First-principles data

[GGA-PBEsol] Ru11Rh3 (space group No. 156), point defect Ag_{Ru} (site 11 of 11), Ag doping level: 9.09%: density of states within about 0.4 eV of the Fermi level = 0.916 states/eV per atom
[HISS] LaI2 (lanthanum diiodide) (space group No. 8), neutral point defect V_{La}, 36-atom supercell: density of states within about 0.4 eV of the Fermi level = 0.588 states/eV per atom
[TPSS] wurtzite beryllium monoxide, point defect Pt_{Be}, 1 in every 18 substituted: calculated widest gap near the Fermi level = 2.225 eV, calculated gap between filled and empty levels = 0.762 eV [experiment: undoped BeO (P63mc): band gap = 10.6 eV]
[HSE03] TaGa2Al (space group No. 139): calculated band gap = 0.0 eV
[HISS] SrNiF6 (space group No. 166), (11-20) facet, 10.7 Å slab: calculated band gap = 4.6 eV
[HISS] Zr3N4 (trizirconium tetranitride) (space group No. 166), (11-20) facet, 8.5 Å slab: calculated smallest direct gap = 2.185 eV [experiment: bulk Zr3N4 (cubic (c-Zr3N4), I-43d): band gap = 1.6 eV]
[DD-RSH-CAM] Sn3O4 (tritin tetraoxide) (space group No. 14), point defect Hf_{Sn} (6-fold site), 1 in every 12 substituted: calculated widest gap near the Fermi level = 2.872 eV, calculated gap between filled and empty levels = 2.872 eV [experiment: Sn3O4 (P21/c): band gap = 2.61 eV (nanostructure, diffuse reflectance)]
[HSE03] BeCdO2 (space group No. 122), (110) facet, 9.8 Å slab: electron affinity = 3.7 eV
[HSE] CaAg2GaS4 (space group No. 121), (100) facet, 6.8 Å slab: density of states within about 0.2 eV of the Fermi level = 0.411 states/eV per atom
[HSE] CrRh2Co (space group No. 139), (100) facet, 7.4 Å slab (remark: doubtful: it includes the strain energy of another functional's geometry): surface energy = 2.0 J/m²
[optB88-vdW] Na2InGaSe4 (space group No. 82), (100) facet, 6.7 Å slab: electron affinity = 4.2 eV
[r²SCAN] zincblende aluminum monophosphide (space group No. 216): calculated band gap = 1.9 eV [experiment: band gap = 2.45 eV (300 K, indirect)]
[r²SCAN] Nb2Mn3Ge (space group R-3m): density of states within about 0.4 eV of the Fermi level = 0.796 states/eV per atom, spin polarisation near the Fermi level = 3.56 %, largest spin moment on one atom = 2.178 μB
[TASK] K2ThSnSe4 (space group No. 10), neutral point defect H_{i}, 32-atom supercell (remark: doubtful: the moment doesn't fit the electron count, so bands are partly filled on this k-mesh): net spin moment of the cell = 0.501 μB, largest spin moment on one atom = 0.052 μB
[r²SCAN] Ba2BiSbO6 (space group R-3), Zr substituting for Bi, 1 in 4: lattice constant a = 6.048 Å, lattice constant c = 14.72 Å, mean distance from the doped site to its 6 nearest neighbours = 2.134 Å, change in volume per atom = -1.115 %
[r²SCAN] hR24-tungsten triboride, (10-10) facet, 4.5 Å slab: surface energy = 3.6 J/m²
[GGA-PBEsol] Hf5RuRh4, (110) thin film, around 9 angstroms thick, outermost rhodium swapped out for nickel: mean distance to the nearest neighbour = 2.642 Å, height between the outermost atoms = 6.885 Å, distance from a replaced site to the nearest atom of the rest of the film = 2.522 Å
[HSE12s] KCaBiI6 (space group No. 149), (11-20) facet, 3.9 Å slab: ionization potential = 6.8 eV
[GGA-PBEsol] Cu2ZrF8 (space group No. 97), (101) facet, 9.4 Å slab: net magnetic moment = 0.2 μB per atom
[MACE-MPA-0+D3(BJ) (machine-learned potential)] GeBiTe3 (space group No. 162): elastic constant C44 = 17.27 GPa, highest zone-centre vibration of the computed cell = 265.8 cm⁻¹, Poisson's ratio (Hill average) = 0.297
[HISS] Ag2GeSSe2 (space group No. 36), (100) facet, 18.2 Å slab: calculated band gap = 1.9 eV
[GGA-PBEsol] ZnTe (zinc telluride) (space group No. 186), (10-10) facet, 3.7 Å slab: electron affinity = 3.5 eV [experiment: ZnTe (cubic, F-43m): electron affinity = 3.5 eV]
[r²SCAN] ZrTiMo2C4 (space group C2/m): shortest distance between two atoms = 2.107 Å
[GGA-PBEsol] Fe2CoPt3 (space group P4/mmm), Pd substituting for Pt (site 3 of 4), 8.33% Pd: density of states within about 0.4 eV of the Fermi level = 0.915 states/eV per atom, spin polarisation near the Fermi level = -43.80 %, net spin moment of the cell = 34.76 μB, largest spin moment on one atom = 2.922 μB